{"compound": "C22H32S4", "space_group": "P-1, #2", "method": "r2SCAN+rVV10", "volume [Å³/atom]": 8.7, "experiment": "volume = 9.39 Å³/atom (293 K, diffraction)"}
{"compound": "TlYMo2O8 (thallium yttrium molybdenum oxide)", "space_group": "P-3m1, #164", "method": "r2SCAN", "electrons per atom (filled shells, Mo 4d)": 3.4, "band centre from the valence band top (filled shells, Mo 4d) [eV]": -3.50, "electrons per atom (filled shells, O 2p)": 4.8, "band centre from the valence band top (filled shells, O 2p) [eV]": -1.78}
{"compound": "Mn2VSe4 (manganese vanadium selenide)", "space_group": "C2/m, #12", "method": "r2SCAN", "remark": "metallic, and in good metals electrons carry most of the heat", "bulk over shear modulus": 2.27, "longitudinal sound speed [km/s]": 4.41, "transverse sound speed [km/s]": 2.32, "mean sound speed [km/s]": 2.60, "Debye temperature [K]": 283, "minimum lattice thermal conductivity [W/(m K)]": 0.67}
{"compound": "Hf-Ti-Mo-Rh compound HfTiMoRh", "space_group": "P4mm, #99", "method": "r2SCAN", "shear modulus [GPa]": 57.8, "Young's modulus [GPa]": 157, "Poisson ratio": 0.36, "density [g/cm³]": 10.8, "hydrostatic bulk modulus [GPa]": 186, "universal anisotropy index": 0.84}
{"compound": "HfNbC", "space_group": "Pmn21", "method": "r2SCAN", "calculated band gap with spin-orbit coupling [eV]": 0.00}
{"compound": "SnTeO4", "space_group": "Pnc2, #30", "method": "r2SCAN", "mean Bader basin volume (Sn) [Å³]": 10.5, "mean Bader basin volume (Te) [Å³]": 14.6, "mean Bader basin volume (O) [Å³]": 13.7}
{"compound": "C5H8N6O", "space_group": "P-1, #2", "method": "r2SCAN+rVV10", "electron mass (at 5° from [11−1]) [m_e]": 2.3, "electron mass (at 27° from a) [m_e]": 3.9, "electron mass (at 13° from [011]) [m_e]": 4.2}
{"compound": "YGaSi (yttrium gallium silicide)", "space_group": "I41md, #109", "method": "r2SCAN", "shear modulus [GPa]": 57.3, "Young's modulus [GPa]": 143, "Poisson ratio": 0.25, "density [g/cm³]": 5.25, "hydrostatic bulk modulus [GPa]": 91.8, "universal anisotropy index": 0.33}
{"compound": "Mn-Cu-Al compound MnCu2Al3", "space_group": "P4/mmm, #123", "method": "r2SCAN", "elastic constant (C11) [GPa]": 200, "elastic constant (C12) [GPa]": 78.9, "elastic constant (C13) [GPa]": 114, "elastic constant (C33) [GPa]": 139, "elastic constant (C44) [GPa]": 111, "elastic constant (C66) [GPa]": 98.8}
{"compound": "Ga2BaGeSe6", "space_group": "P1, #1", "method": "GW (G0W0@r2SCAN)", "calculated least direct gap [eV]": 3.25, "quasiparticle weight at valence top": 0.77, "quasiparticle weight at conduction bottom": 0.79, "calculated band gap with spin-orbit coupling [eV]": 3.11, "calculated least direct gap with spin-orbit coupling [eV]": 3.18, "experiment": "Ga2BaGeSe6 (R3): band gap = 2.38 eV, band gap = 2.81 eV"}
{"compound": "La3PuO6 (lanthanum plutonium oxide)", "space_group": "R-3, #148", "method": "r2SCAN+U", "energy of formation [eV/atom]": -3.69}
{"compound": "Bi3ScS6", "space_group": "P21/m", "method": "r2SCAN+rVV10", "electron density of states mass [m_e]": 0.53, "effective density of conduction states at 300 K [per cm³]": 9.6e+18, "distance to the next conduction band [eV]": 0.46, "hole mass [m_e]": 1.2, "hole density of states mass [m_e]": 1.2, "effective density of valence states at 300 K [per cm³]": 3.3e+19}
{"compound": "Sc-Fe-Co compound ScFeCo", "space_group": "Imma, #74", "method": "r2SCAN", "energy of formation [eV/atom]": -0.27}
{"compound": "Tb-Ni-Al compound Tb3Ni6Al2", "space_group": "Im-3m, #229", "method": "r2SCAN", "absorption of a small sphere in water (400 to 700 nm) [μm²/μm³]": 18, "absorption of a small sphere in water (700 to 1350 nm) [μm²/μm³]": 4.4}
{"compound": "LaRbSiTe4", "space_group": "P21/m, #11", "method": "r2SCAN+rVV10 shifted to the HSE06 gap", "refractive index at long wavelengths": 2.60, "electronic permittivity": 6.76, "refractive index at 589 nm": 2.95, "birefringence at long wavelengths": 0.152, "birefringence at 589 nm": 0.375, "onset of direct absorption at 1 per μm [eV]": 2.08}
{"compound": "Ca-La-Au compound Ca2LaAu6", "space_group": "P6/mmm, #191", "method": "r2SCAN", "bulk modulus [GPa]": 71}